Calculated properties

| formula | symmetry | system | theory | remark | result | observed |
|---|---|---|---|---|---|---|
| CaAgAs | P6$_{3}$/mmc | uniaxial strain ∥ [11$\bar{2}$0]: +1% | SevenNet-l3i5 (machine-learned potential) | - | volume 22.9 Å³ per atom | unstrained CaAgAs (P-62m): volume 21.32 Å³/atom (diffraction) |
| ZrHfFe$_{4}$ | F$\bar{4}$3m | - | GGA-PBEsol | - | density 9.997 g/cm³; mean distance to the nearest neighbour 2.575 Å; lattice constant a 6.894 Å; mean distance from the Zr site to its 16 nearest neighbours 2.890 Å | - |
| cubic LuH$_{2}$ | - | -3% (001) biaxial strain, out-of-plane dimension fixed | GGA-PBEsol | - | density of states within about 0.2 eV of the Fermi level 0.185 states/eV per atom; mean Fermi velocity 7.327 10⁵ m/s; energy relative to the unstrained cell 14.32 meV/atom; mean in-plane stress, positive in tension -7.520 GPa | - |
| In$_{2}$AlNAs$_{2}$ | P3m1 | - | WC | - | calculated band gap 0.00 eV | - |
| alpha-CoSO$_{4}$ | - | pressurized to 3 GPa | HSE | - | calculated band gap 4.67 eV | - |
| Sr$_{2}$TiFeO$_{6}$ | Fm$\bar{3}$m | uniaxial strain ∥ [110]: +3% | r²SCAN | doubtful | net moment 0.40 μB per atom | - |
| tetragonal GeO$_{2}$ | - | - | GW (G₀W₀@PBE) | - | calculated smallest direct gap 3.659 eV | band gap 4.68 eV (rutile) |
| IrRh | P4/mmm | - | GGA-PBE | - | lattice constant a 2.719 Å; lattice constant c 3.857 Å; density 17.19 g/cm³; mean distance to the nearest neighbour 2.719 Å; shortest distance from Ir to its first shell of neighbours 2.719 Å; longest distance from Ir to its first shell of neighbours 2.723 Å | - |